Task: estimate the PBE result for CsRbTiF6 (P3m1) (remark: doubtful: it includes the strain energy of another functional's geometry).
Answer: formation energy per atom -3.24 eV/atom

Experiment gives undoped AlN (wurtzite, P63mc) a band gap of 6.2 eV (298 K).
Q: What does PBE0 give for a neutral oxygen interstitial defect in wurtzite AlN (#186) (36-atom simulation cell)?
A: The calculated maximum gap around the Fermi energy is 6.268 eV and the calculated E$_{gap}$ (HOMO-LUMO) is 6.268 eV.

As measured, PtSi (Pnma) has a volume of 14.79 Å³/atom (diffraction).
Task: estimate the PBE result for MnP-type PtSi.
Answer: average volume per atom 15.4 Å³/atom

Q: What does PBEsol give for the (001) surface of MoCrSi2 (P21) (4.7 Å film) (remark: doubtful)?
A: The mean nearest-neighbor separation is 2.331 Å, the film thickness t from the outermost nuclear positions is 3.020 Å and the shortest interatomic contact is 2.236 Å.

Q: What does rev-vdW-DF2 give for ZrSn$_{3}$S$_{8}$ (#12)?
A: The formation energy per atom is -0.77 eV/atom.

Task: estimate the PBE result for tetragonal WSi$_{2}$(110) surface (#139) (6.9 Å thick film).
Answer: DOS within ~0.2 eV of E$_{F}$ 0.719 states/eV per atom

Q: What does PBE give for the (010) surface of HfVSi4 (Amm2) (3.6 Å film)?
A: The E$_{vac}$ − E$_{F}$ is 4.53 eV.

Task: estimate the PBE result for MgCd$_{5}$S$_{3}$Te$_{3}$ (#6).
Answer: lattice parameter a 7.624 Å, lattice parameter b 4.417 Å and length of lattice vector c 10.76 Å

Task: estimate the vdW-DF-cx result for a (001) film of ZrO$_{2}$ (film thickness ~14 Å).
Answer: ionization energy 5.65 eV

Q: What does r2SCAN+D3(BJ) give for aluminum replacing molybdenum in WMoS$_{2}$Te$_{2}$ (#8) (1-in-6 replacement)?
A: The lattice parameter a is 14.04 Å, the lattice parameter b is 3.289 Å, the length of lattice vector c is 5.903 Å, the average bond length at the dopant site (6 nearest neighbors) is 2.654 Å and the per-atom volume change ΔV/V$_{0}$ is 0.408 %.

Task: estimate the HSE06 result for LiAgTa$_{2}$O$_{6}$ (#155).
Answer: calculated E$_{gap}$ 3.43 eV

In experiments on In (I4/mmm), the mean surface energy is 0.63 J/m² (generally measured just below melting point).
Task: estimate the r²SCAN result for the (001) surface of In (Fm-3m) (14.4 Å film) (remark: doubtful: it includes the strain energy of another functional's geometry).
Answer: γ$_{surf}$ 0.36 J/m^2

Task: estimate the LDA result for In substituting for Si in Ge5Si (Cm) (under +1.5% of biaxial strain in the (11-20) plane ({110} on the underlying cubic axes), 1 in 4) (remark: doubtful: it includes the strain energy of another functional's geometry).
Answer: energy of substitution 0.41 eV

Task: estimate the LDA result for the neutral sulfur vacancy in In$_{4}$Te$_{2}$SeS (#156) (pure-element reservoirs, 32-atom supercell) (remark: doubtful: it includes the strain energy of another functional's geometry).
Answer: formation energy 2.82 eV

Q: What does PBE+D3(BJ) give for S1 Sb2 Se1 Te1 (#160)?
A: The lattice parameter a is 4.061 Å and the length of lattice vector c is 28.33 Å.

Task: estimate the PBEsol result for tin replacing bismuth (site 1 of 2) in Rh$_{3}$Bi$_{2}$S$_{2}$ (#12) (25% Sn-doped) (remark: doubtful).
Answer: length of lattice vector c 7.914 Å